Ca2InP3Pt7 in I-4m2, tetragonal was studied in r2SCAN, where its cell volume per atom equals 17.1 A^3/atom. CuGe2PdY in I-4m2, tetragonal was studied in r2SCAN, where its cell volume per atom equals 17.5 A^3/atom. Within r2SCAN, Pd2ScSr in P4/mmm, tetragonal is found to have a cell volume per atom of 21.4 A^3/atom. Within r2SCAN, AgC2N5 in P21/c is found to have a cell volume per atom of 12.9 A^3/atom. Be2F8GaNa in C2/m, monoclinic was studied in r2SCAN, where its cell volume per atom equals 11.8 A^3/atom. Within r2SCAN+rVV10, DyErAg2Te4 in Cmm2 is found to have a cell volume per atom of 28.8 A^3/atom. Within r2SCAN, Ge4IrNi3Y2 in P-4m2, tetragonal is found to have a cell volume per atom of 16.1 A^3/atom. Within r2SCAN, YRuZn in Imma is found to have a cell volume per atom of 17.9 A^3/atom. LiO4PtRh in Imma, orthorhombic was studied in r2SCAN, where its cell volume per atom equals 11.3 A^3/atom. Within r2SCAN+rVV10, Bi3InTe4 in I4/mmm, tetragonal is found to have a cell volume per atom of 32.8 A^3/atom. Ga3KRb in I4/mmm, tetragonal was studied in r2SCAN, where its cell volume per atom equals 28.5 A^3/atom. SiO2 in I4/mmm was studied in r2SCAN, where its cell volume per atom equals 18.6 A^3/atom. In the lab, SiO2 (P3221) shows a volume of 12.56 Å³/atom (298 K, diffraction).